DFT results

| crystal | space group | case | theory | result | measured |
|---|---|---|---|---|---|
| PdO$_{2}$ | Pnnm | without spin polarization | r2SCAN | calculated density 7.33 g/cm3; crystal binding energy relative to isolated atoms 3.71 eV per atom | PdO2 (rutile, P42/mnm): density 7.44 g/cm³ (powder, pycnometric) |
| Sc3Ti2Sn3 | P63/mcm | - | PBE | average volume per atom 22 Å^3/atom | - |
| Cu$_{3}$Zn$_{2}$Ga$_{3}$S$_{8}$ | P222 | - | r2SCAN | magnetization M 0.0 μB per atom | - |
| Ruddlesden-Popper Cs$_{2}$CdCl$_{4}$ | - | - | HSEsol | theoretical band gap E$_{g}$ 4.5 eV | Cs2CdCl4 (Ruddlesden-Popper n=1, I4/mmm): optical gap 4.91 eV (nanostructure, 11 nm, diffuse reflectance UV-vis) |
| NaCd$_{2}$InS$_{4}$ | Cm | - | r²SCAN+rVV10 | calculated density 3.98 g/cm3; formation energy ΔE$_{cp}$ relative to the most competing phases 77 meV/atom; crystal binding energy relative to isolated atoms 3.22 eV per atom | - |
| BeIBr | Cmc2$_{1}$ | - | HSE06+D3 | magnetization M 0.0 μB per atom | - |
| Ca2Sn2P3 | R-3m | - | r2SCAN | average volume per atom 25 Å^3/atom | - |
| Mg$_{4}$PdPt | I4/mcm | - | PBE | calculated density 5.62 g/cm3; crystal binding energy relative to isolated atoms 3.12 eV per atom; N(E$_{F}$) 0.34 per eV per atom | - |